When O7Tl4V2 (P-3m1) is calculated with PBE, the lattice constant a is 6.076 Å, the lattice constant c is 7.914 Å, the density is 6.770 g/cm³, the mean distance to the nearest neighbour is 2.019 Å and the shortest distance between two atoms is 1.704 Å. In the lab, it shows a = 5.939, c = 7.732 Å (293 K, diffraction). In the lab, O7Tl4V2 (phase not stated) shows a density of 8.21 g/cm³ (292 K).